First-principles data

When NbS$_2$Cl$_2$ [#12] (on the r2SCAN+rVV10 structure) is calculated with G0W0@r2SCAN, the computed least direct gap is 2.83 eV.
When Na$_5$Al$_3$F$_{14}$ [#128] is calculated with OFR2, the computed least direct gap is 6.94 eV.
We ran r2SCANh on Ba$_3$MgNb$_2$O$_9$ [#164] and found that its computed least direct gap is 4.35 eV.
We ran PBE+D3 on Ba$_3$Bi$_2$TeO$_9$ [#165] and found that its computed least direct gap is 2.20 eV.
We ran DD-RSH-CAM with spin-orbit coupling on Pb2V2O5(SeO3)2 [P-1] (on the r2SCAN structure) and found that its computed least direct gap is 4.69 eV.
We ran DFT-HSE06 on PdSe [P42/mbc] (on the r2SCAN structure) and found that its computed least direct gap is 0.99 eV.
We ran DD-r2SCANH with spin-orbit coupling on Cs$_2$HgSn$_3$S$_8$ [#19] (on the r2SCAN+rVV10 structure) and found that its computed least direct gap is 3.26 eV. Experimentally, it has a band gap of 2.72 eV (orthorhombic).
We ran HSE06 with spin-orbit coupling on Li$_2$CdGeS$_4$ [#31] (on the r2SCAN structure) and found that its computed least direct gap is 3.45 eV. As measured, it has a band gap of 3.15 eV.
When cubic BaSnO$_3$ [#221] is calculated with BEEF-vdW, the computed least direct gap is 0.93 eV. In experiments on it, the smallest direct gap is 3.1 eV (cubic perovskite, single crystal, optical transmission).
We ran DD-r2SCANH on geikielite (MgTiO3) [R-3] (on the r2SCAN structure) and found that its computed least direct gap is 6.20 eV. In the lab, it shows a band gap of 3.7 eV (298 K).
When Cu$_3$CdTi$_4$O$_{12}$ [#204] is calculated with r2SCANh, the computed least direct gap is 2.71 eV.
We ran revPBE+D3 on cristobalite-like BPO$_4$ and found that its computed least direct gap is 7.82 eV.
We ran evGW0 on rhombohedral BiI$_3$ (on the r2SCAN+rVV10 structure) and found that its computed least direct gap is 3.73 eV. When it is measured, the smallest direct gap is 1.96 eV (single crystal, spectroscopic ellipsometry).
We ran HSE06+D3 on spinel CdCr2S4 [Fd-3m] (remark: D3 may have made this false) and found that its computed least direct gap is 2.02 eV.
We ran LC-ωPBE on K$_3$B$_6$O$_{10}$Cl [#160] (on the r2SCAN structure) and found that its computed least direct gap is 12.56 eV.
When perovskite BaZrS3 [Pnma] (on the r2SCAN+rVV10 structure) is calculated with DFT-HSE06, the computed least direct gap is 1.80 eV. Measurements on it find a band gap of 1.96 eV (orthorhombic perovskite, single crystal, 80 K, photoluminescence).
When demicheleite-(Cl) (BiSCl) is calculated with r2SCANh, the computed least direct gap is 2.92 eV. In experiments on BiSCl (Pnma), the band gap is 1.89 eV (experimental value quoted from Springer Materials).
When ZrS$_3$ [#11] is calculated with HSEsol, the computed least direct gap is 1.93 eV. In experiments on ZrS3 (P21/m), the smallest direct gap is 2.57 eV (ZrSe3 type, single crystal, E perpendicular to b, optical absorption).
We ran r2SCAN0 on CuFeS$_2$ [#122] and found that its computed least direct gap is 2.74 eV. In the lab, CuFeS2 (I-42d) shows a smallest direct gap of 0.76 eV (film, spectroscopic ellipsometry).
We ran r2SCANh on La$_3$LuSe$_6$ [#58] and found that its computed least direct gap is 1.23 eV. In experiments on La3LuSe6 (Pnnm), the band gap is 1.26 eV (powder, diffuse reflectance).
When CaMg$_2$Bi$_2$ [#164] is calculated with PBE0, the computed least direct gap is 1.58 eV.
When NbI$_5$ [#2] is calculated with r2SCANh, the computed least direct gap is 1.66 eV.
When K$_3$Ta$_2$AsS$_{11}$ [#9] is calculated with BEEF-vdW, the computed least direct gap is 2.02 eV. Experimentally, it has an optical gap of 2.21 eV (powder, electronic absorption spectroscopy).
We ran DD-RSH-CAM with spin-orbit coupling on Ba$_2$YInTe$_5$ [#36] (on the r2SCAN+rVV10 structure) and found that its computed least direct gap is 1.41 eV. When Ba2YInTe5 (Cmc21) is measured, the band gap is 1.36 eV (powder, diffuse reflectance).